First-principles data

We ran LAK on Mo2BC (molybdenum boron carbide) in Cmcm and found that its rigidity modulus μ of the isotropic aggregate is 187 GPa, its isotropic modulus of elasticity E is 469 GPa, its isotropic transverse contraction ratio is 0.253, its elastic stiffness c11 is 537 GPa, its elastic stiffness c12 is 201 GPa and its elastic stiffness c13 is 200 GPa. In the lab, it shows a Young's modulus of 460 GPa (orthorhombic).
We ran HSE06+D3 on cubic SrF2 in Fm-3m and found that its rigidity modulus μ of the isotropic aggregate is 35.9 GPa, its isotropic modulus of elasticity E is 92.8 GPa, its isotropic transverse contraction ratio is 0.293, its elastic stiffness c11 is 129 GPa, its elastic stiffness c12 is 47.4 GPa and its elastic stiffness c13 is 47.4 GPa. As measured, SrF2 (Fm-3m) has a shear modulus of 35 GPa, a Young's modulus of 88 GPa (298 K), a Poisson's ratio of 0.29 (cubic, 293 K, polycrystal average from single-crystal data), a C11 of 124.8 GPa (298 K, ultrasonic pulse superposition) and a C12 of 44.6 GPa (single crystal, 298 K, adiabatic).
We ran PBE+D3 on Ta4AlC3 MAX phase and found that its rigidity modulus μ of the isotropic aggregate is 160 GPa, its isotropic modulus of elasticity E is 396 GPa, its isotropic transverse contraction ratio is 0.238, its elastic stiffness c11 is 480 GPa, its elastic stiffness c12 is 136 GPa and its elastic stiffness c13 is 149 GPa. When it is measured, the shear modulus is 132 GPa (β, 413 MAX phase), the Young's modulus is 324 GPa (β, 413 MAX phase) and the Poisson's ratio is 0.23 (β).
When α-tungsten silicide is calculated with HSE, the rigidity modulus μ of the isotropic aggregate is 216 GPa, the isotropic modulus of elasticity E is 499 GPa, the isotropic transverse contraction ratio is 0.157, the elastic stiffness c11 is 472 GPa, the elastic stiffness c12 is 125 GPa and the elastic stiffness c13 is 99.6 GPa. Measurements on it find a shear modulus of 204 GPa, a Young's modulus of 467.9 GPa, a Poisson's ratio of 0.15 (single crystal, ultrasonic pulse echo at room temperature), a C11 of 442.8 GPa, a C12 of 121.7 GPa and a C13 of 81 GPa.
We ran r²SCAN on C in Fd-3m and found that its rigidity modulus μ of the isotropic aggregate is 551 GPa, its isotropic modulus of elasticity E is 1176 GPa, its isotropic transverse contraction ratio is 0.0671, its elastic stiffness c11 is 1116 GPa, its elastic stiffness c12 is 121 GPa and its elastic stiffness c13 is 121 GPa. As measured, it has a shear modulus of 535 GPa (diamond, isotropic average), a Young's modulus of 1140 GPa (diamond, indenter), a Poisson's ratio of 0.07 (diamond, 298 K), a C11 of 1079 GPa (diamond, single crystal, 298 K) and a C12 of 125 GPa (cubic, single crystal).
We ran GGA-PBEsol on cyanospinel zinc potassium cyanide and found that its rigidity modulus μ of the isotropic aggregate is 4.60 GPa, its isotropic modulus of elasticity E is 12.7 GPa, its isotropic transverse contraction ratio is 0.381, its elastic stiffness c11 is 26.0 GPa, its elastic stiffness c12 is 13.7 GPa and its elastic stiffness c13 is 13.7 GPa.
We ran vdW-DF2 on C54 titanium disilicide in Fddd and found that its rigidity modulus μ of the isotropic aggregate is 91.9 GPa, its isotropic modulus of elasticity E is 215 GPa, its isotropic transverse contraction ratio is 0.170, its elastic stiffness c11 is 238 GPa, its elastic stiffness c12 is 12.0 GPa and its elastic stiffness c13 is 72.5 GPa. In the lab, TiSi2 (Fddd) shows a shear modulus of 116.9 GPa (single crystal, Hill average of Nakamura's measured elastic constants), a Young's modulus of 255.6 GPa (orthorhombic) and a Poisson's ratio of 0.188 (single crystal, Hill average of Nakamura's measured elastic constants).
When LiSrAlF6 (lithium strontium hexafluoroaluminate) in P-31c is calculated with revPBE+D3, the rigidity modulus μ of the isotropic aggregate is 30.0 GPa, the isotropic modulus of elasticity E is 76.8 GPa, the isotropic transverse contraction ratio is 0.281, the elastic stiffness c11 is 96.8 GPa, the elastic stiffness c12 is 35.1 GPa and the elastic stiffness c13 is 42.1 GPa. Experiment gives it a Young's modulus of 109 GPa (trigonal, 300 K).
We ran BEEF-vdW on RbCaF3 (rubidium calcium trifluoride) in Pm-3m and found that its rigidity modulus μ of the isotropic aggregate is 26.4 GPa, its isotropic modulus of elasticity E is 66.1 GPa, its isotropic transverse contraction ratio is 0.253, its elastic stiffness c11 is 91.8 GPa, its elastic stiffness c12 is 21.0 GPa and its elastic stiffness c13 is 21.0 GPa. When it is measured, the shear modulus is 27.28 GPa (perovskite, 298 K, Hill average of measured single-crystal constants, ultrasonic pulse) and the Poisson's ratio is 0.27 (perovskite, 298 K, Hill average of measured single-crystal constants, ultrasonic pulse).
When rock-salt SnTe in Fm-3m is calculated with GGA-PBEsol, the rigidity modulus μ of the isotropic aggregate is 30.3 GPa, the isotropic modulus of elasticity E is 75.0 GPa, the isotropic transverse contraction ratio is 0.238, the elastic stiffness c11 is 137 GPa, the elastic stiffness c12 is 3.0 GPa and the elastic stiffness c13 is 3.0 GPa. Experiment gives it a shear modulus of 20.8 GPa (isotropic average of measured elastic constants), a Young's modulus of 51.2 GPa (ultrasonic pulse echo), a Poisson's ratio of 0.267 (isotropic average of measured elastic constants), a C11 of 109.3 GPa (cubic, 293 K) and a C12 of 7.5 GPa (298 K).
When Mg2Pb in Fm-3m is calculated with GGA-PBE, the rigidity modulus μ of the isotropic aggregate is 22.5 GPa, the isotropic modulus of elasticity E is 55.7 GPa, the isotropic transverse contraction ratio is 0.235, the elastic stiffness c11 is 59.6 GPa, the elastic stiffness c12 is 22.7 GPa and the elastic stiffness c13 is 22.7 GPa. Experiment gives it a shear modulus of 28.4 GPa (Voigt average from measured stiffnesses), a Young's modulus of 68.2 GPa, a Poisson's ratio of 0.21, a C11 of 71.7 GPa and a C12 of 22.1 GPa.
We ran rVV10 on WB4 (tungsten tetraboride) in P6_3/mmc and found that its rigidity modulus μ of the isotropic aggregate is 205 GPa, its isotropic modulus of elasticity E is 497 GPa, its isotropic transverse contraction ratio is 0.214, its elastic stiffness c11 is 553 GPa, its elastic stiffness c12 is 112 GPa and its elastic stiffness c13 is 97.5 GPa.
We ran vdW-DF3-opt2 on hcp hafnium metal and found that its rigidity modulus μ of the isotropic aggregate is 54.9 GPa, its isotropic modulus of elasticity E is 142 GPa, its isotropic transverse contraction ratio is 0.293, its elastic stiffness c11 is 188 GPa, its elastic stiffness c12 is 74.8 GPa and its elastic stiffness c13 is 74.6 GPa. In the lab, Hf (P63/mmc) shows a shear modulus of 56 GPa (hcp, polycrystal, 298 K), a Young's modulus of 138 GPa (hexagonal, 298 K), a Poisson's ratio of 0.26 (hcp), a C11 of 188.1 GPa (hexagonal, single crystal, 298 K), a C12 of 77.2 GPa (α, hcp, single crystal, 298 K, adiabatic) and a C13 of 65.5 GPa (single crystal).
When otavite (cadmium(II) carbonate) is calculated with r²SCAN, the rigidity modulus μ of the isotropic aggregate is 35.9 GPa, the isotropic modulus of elasticity E is 96.9 GPa, the isotropic transverse contraction ratio is 0.348, the elastic stiffness c11 is 193 GPa, the elastic stiffness c12 is 100 GPa and the elastic stiffness c13 is 81.3 GPa.
We ran HSE06+D3 on pyrope (Mg3Al2Si3O12) and found that its rigidity modulus μ of the isotropic aggregate is 98.3 GPa, its isotropic modulus of elasticity E is 250 GPa, its isotropic transverse contraction ratio is 0.272, its elastic stiffness c11 is 315 GPa, its elastic stiffness c12 is 117 GPa and its elastic stiffness c13 is 117 GPa. As measured, Mg3Al2Si3O12 (Ia-3d) has a shear modulus of 89 GPa (pyrope, garnet, single crystal, 298 K), a Poisson's ratio of 0.27 (pyrope, 298 K), a C11 of 296.2 GPa (pyrope, garnet, single crystal, 298 K) and a C12 of 111.1 GPa (pyrope, garnet, single crystal, 298 K).
We ran optB86b-vdW on Ti2InC in P6_3/mmc and found that its rigidity modulus μ of the isotropic aggregate is 102 GPa, its isotropic modulus of elasticity E is 244 GPa, its isotropic transverse contraction ratio is 0.200, its elastic stiffness c11 is 294 GPa, its elastic stiffness c12 is 70.6 GPa and its elastic stiffness c13 is 59.4 GPa.
We ran rVV10 on post-perovskite CaPtO3 and found that its rigidity modulus μ of the isotropic aggregate is 70.2 GPa, its isotropic modulus of elasticity E is 183 GPa, its isotropic transverse contraction ratio is 0.300, its elastic stiffness c11 is 325 GPa, its elastic stiffness c12 is 92.1 GPa and its elastic stiffness c13 is 63.3 GPa.
We ran HSE on LiN3 (lithium azide) in C2/m and found that its rigidity modulus μ of the isotropic aggregate is 12.1 GPa, its isotropic modulus of elasticity E is 32.6 GPa, its isotropic transverse contraction ratio is 0.343, its elastic stiffness c11 is 61.5 GPa, its elastic stiffness c12 is 20.7 GPa and its elastic stiffness c13 is 11.1 GPa.
When dhcp lanthanum metal in P6_3/mmc is calculated with vdW-DF3-opt2, the rigidity modulus μ of the isotropic aggregate is 17.8 GPa, the isotropic modulus of elasticity E is 44.0 GPa, the isotropic transverse contraction ratio is 0.233, the elastic stiffness c11 is 53.6 GPa, the elastic stiffness c12 is 19.4 GPa and the elastic stiffness c13 is 10.6 GPa. When La (P63/mmc) is measured, the shear modulus is 15 GPa (α, hexagonal), the Young's modulus is 38.4 GPa (low reliability) and the Poisson's ratio is 0.28 (polycrystal, 295 K).
When NaCl-type lanthanum monosulphide is calculated with BEEF-vdW, the rigidity modulus μ of the isotropic aggregate is 39.3 GPa, the isotropic modulus of elasticity E is 101 GPa, the isotropic transverse contraction ratio is 0.282, the elastic stiffness c11 is 186 GPa, the elastic stiffness c12 is 22.7 GPa and the elastic stiffness c13 is 22.7 GPa.
When B2 MgAg is calculated with B3LYP, the rigidity modulus μ of the isotropic aggregate is 30.6 GPa, the isotropic modulus of elasticity E is 78.4 GPa, the isotropic transverse contraction ratio is 0.282, the elastic stiffness c11 is 82.5 GPa, the elastic stiffness c12 is 48.6 GPa and the elastic stiffness c13 is 48.6 GPa. Experiment gives MgAg (Pm-3m) a C11 of 87.2 GPa (beta', single crystal, 77 K) and a C12 of 56.35 GPa (single crystal, 300 K, ultrasonic pulse-echo).
We ran r2SCANh on stibnite antimony(III) sulfide in Pnma and found that its rigidity modulus μ of the isotropic aggregate is 13.3 GPa, its isotropic modulus of elasticity E is 32.8 GPa, its isotropic transverse contraction ratio is 0.236, its elastic stiffness c11 is 20.3 GPa, its elastic stiffness c12 is 11.8 GPa and its elastic stiffness c13 is 7.9 GPa.
We ran LDA on chalcopyrite zinc germanium diphosphide and found that its rigidity modulus μ of the isotropic aggregate is 54.5 GPa, its isotropic modulus of elasticity E is 136 GPa, its isotropic transverse contraction ratio is 0.246, its elastic stiffness c11 is 139 GPa, its elastic stiffness c12 is 63.6 GPa and its elastic stiffness c13 is 64.3 GPa.
We ran r2SCAN0 on cubic perovskite strontium metagermanate and found that its rigidity modulus μ of the isotropic aggregate is 148 GPa, its isotropic modulus of elasticity E is 362 GPa, its isotropic transverse contraction ratio is 0.219, its elastic stiffness c11 is 366 GPa, its elastic stiffness c12 is 139 GPa and its elastic stiffness c13 is 139 GPa.